First-principles data

Co1 Nb1 V4 (F-43m); hybrid DFT (HSE06) (remark: doubtful: it includes the strain energy of another functional's geometry); heat of formation 0.15 eV/atom
Al1 Au3 Bi1 Sb1 (P21/m); MACE-MPA-0 (machine-learned potential); heat of formation -0.13 eV/atom
Ti4Al (I4/mmm); PET-OMat-S (machine-learned potential); heat of formation -0.15 eV/atom
Lu1 P2 Sc1 (R-3m); MACE-MPA-0 (machine-learned potential); heat of formation -1.55 eV/atom
Al1 O8 Ta2 Y1 (P2); WC (remark: doubtful: it includes the strain energy of another functional's geometry); heat of formation -3.09 eV/atom
Pd2 Pt1 Sn1 (P4/mmm); PET-MAD-S 1.6 (machine-learned potential); heat of formation -0.48 eV/atom
Pd2AlSn (P21/c); r2SCAN+SOC (remark: doubtful: it includes the strain energy of another functional's geometry); heat of formation -0.63 eV/atom
Sc3RhGaAl2SnGe (Imm2); r2SCAN+rVV10 (remark: doubtful: it includes the strain energy of another functional's geometry); heat of formation -0.83 eV/atom
Nb1 Sn2 (Fddd); AM05 (remark: doubtful: it includes the strain energy of another functional's geometry); heat of formation -0.15 eV/atom
Ag3 Ir2 Sc3 (P-62m); optB86b-vdW; heat of formation -0.56 eV/atom
Al1 As4 Ga5 Sb2 (P3m1); DFT (PBEsol); heat of formation -0.22 eV/atom
Bi1 Fe2 Pd9 (I4/mmm), I4/mmm order with 67% unlike pairs; SevenNet-l3i5 (machine-learned potential) (remark: not the ground state); heat of formation -0.11 eV/atom
In2Ga3N3Sb2 (R3m); DFT (r2SCAN); heat of formation -0.10 eV/atom
ZrNbTi2V2Ru2 (P-4m2); hybrid DFT (HSE06); heat of formation -0.51 eV/atom
ordered Ba0.5Sr0.25Ca0.25Se0.75S0.25 (P1); hybrid DFT (HSE06); heat of formation -2.24 eV/atom
Ag2 Cl6 Ir1 (R-3); DFT (LDA); heat of formation -0.73 eV/atom
ordered In0.75Al0.25P0.5Sb0.5 (Cm); DFT (r2SCAN); heat of formation -0.32 eV/atom
MgV2O6 (C2/m); DFT (PBEsol); heat of formation -2.53 eV/atom [measured: formation enthalpy = -2200 kJ/mol (298 K, Kubaschewski's thermochemical tables)]
Sr2NiCu (P63/mmc); optB86b-vdW (remark: doubtful: it includes the strain energy of another functional's geometry); heat of formation -0.09 eV/atom
Ni1 Os1 Sc2 (P4/mmm); revTPSS (remark: doubtful: it includes the strain energy of another functional's geometry); heat of formation -0.43 eV/atom
Co7 Ru1 (P-6m2); SevenNet-l3i5 (machine-learned potential); heat of formation 0.07 eV/atom
ordered Cd0.2Zn0.8Se0.6Te0.4 (Cm); DFT (LDA) (remark: doubtful: it includes the strain energy of another functional's geometry); heat of formation -0.50 eV/atom
Ga1 Si1 Sn1 Y1 (P4/mmm); r2SCAN+SOC; heat of formation -0.38 eV/atom
As1 Sb1 Sc1 (P4/nmm); DFT (PBEsol); heat of formation -0.60 eV/atom